A neutral S-on-Se antisite (site 3 of 3) in Hf2Zr2S5Se3 (space group Pm) (24-atom cell, from the pure elements) was studied in SevenNet-0+D3(BJ) (machine-learned potential), where its defect formation energy equals -0.48 eV.
Sc₅PS₄ (space group Immm) was studied in r²SCAN, where its average DOS within approximately ±0.2 eV of the Fermi level equals 0.462 states/eV per atom.
Neutral interstitial Li (Liᵢ) in NbSi₄C₅ (space group P3m1) (70-atom supercell, elemental reference states) was studied in HSE06 (remark: doubtful: it includes the strain energy of another functional's geometry), where its defect formation energy equals 0.39 eV.
Within MACE-MPA-0 (machine-learned potential), the neutral Cl self-interstitial (Clᵢ) in TlHgInCl₆ (space group P312) (27-atom supercell, elemental reference states) is found to have a defect formation energy of 0.47 eV.
Be substituting for Se (site 1 of 2) in γ-InSe (space group R3m) (1 in 14) was studied in HSE06+D3(BJ) (remark: doubtful), where its calculated largest spacing between adjacent energy levels near the Fermi level equals 0.662 eV. Measurements on undoped InSe (R3m) find a band gap of 1.35 eV (at an unstated temperature, from exciton peaks in transmission).
MgTiPdIn (space group P4mm) was studied in GGA-PBEsol, where its average DOS within approximately ±0.4 eV of the Fermi level equals 0.792 states/eV per atom.
The (100) surface of Ga2BN3 (space group Imm2) (5.9 Å film) was studied in r²SCAN, where its IP equals 5.62 eV.
A neutral Li vacancy in Li2HOCl (space group P4mm) (40-atom cell) was studied in rVV10, where its total spin magnetic moment of the cell equals 1 μ_B.
Fe2PtAu (space group P4/mmm) was studied in EAM (force field) (remark: without LO-TO splitting), where its ω_max(Γ) equals 215 1/cm.
The (110) surface of MgLaCuZn (space group F-43m) (7.3 Å film) was studied in HSE06, where its calculated electronic band gap equals 0.00 eV.
Sc2Te3 (space group C2/c) was studied in GGA-PBEsol, where its volume equals 28.6 Å^3/atom. When Sc2Te3 (Fddd) is measured, the volume is 29.41 Å³/atom (298 K, diffraction).
Within DD-r²SCANH, B-Ta₂O₅ is found to have a calculated largest spacing between adjacent energy levels near the Fermi level of 5.069 eV and a calculated energy of the lowest unoccupied state relative to the highest occupied state of 5.069 eV. In experiments on Ta2O5 (phase not stated), the band gap is 4.2 eV (300 K).
Within HSEsol, an Y substitutional on La (Y_La) in LaAlB₂O₆ (space group R3̄) (1 of 4 replaced) is found to have a calculated largest spacing between adjacent energy levels near the Fermi level of 7.116 eV and a calculated energy of the lowest unoccupied state relative to the highest occupied state of 7.116 eV.
Within GGA-PBEsol, P substituting for S in Sc4ZnS2 (space group P21/m) (1 in 8) is found to have a substitutional energy of 1.03 eV.
A (001) slab of RuAsSe (space group P2₁/c) (8.5 Å thick layer) was studied in r²SCAN, where its surface formation energy equals 0.93 J m-2.
Within r²SCAN+SOC, TiMo₂ (space group I4/mmm) is found to have a formation energy per atom of -0.15 eV per atom.